Compound & Space group & Case & Method & Remark & Result & lab value \\
\hline
TaVCrRu & P4mm & - & MACE-MPA-0 (machine-learned potential) & - & volume 14.2 Å^3/atom & - \\
CdSe (cadmium selenide) & Cmc21 & - & PBEsol & - & volume 28.1 Å^3/atom & CdSe (P63mc): volume 28.05 Å³/atom (diffraction) \\
Mg4NbPN6 & Cm & - & HSE06 & doubtful: it includes the strain energy of another functional's geometry & E_f -1.00 eV atom⁻¹ & - \\
Pb2Sb2O7 (lead antimonate) & Imma & - & HSE06 & - & volume 13.9 Å^3/atom & Pb2Sb2O7 (Fd-3m): volume 12.78 Å³/atom (diffraction) \\
CaZn4Se4Te & Imm2 & shear strain of +3% between the [100] and [010] directions & DD-r2SCANH+SOC & - & calculated E_g^dir 2.254 eV & - \\
beta-HgS & F-43m & +1% biaxial strain in the (001) plane & r2SCAN & - & minimum optical phonon frequency ω_min at the Γ point (imaginary modes negative) 150.2 cm⁻¹ & - \\
InNiCu2Sn8 & I4/mmm & - & PBEsol & - & volume 23.2 Å^3/atom & - \\
NiAs-type titanium monoselenide & P63/mmc & +2% biaxial (11-20) strain at constant perpendicular cell length & HISS & without LO-TO splitting & top zone-centre optical mode 273 cm⁻¹ & - \\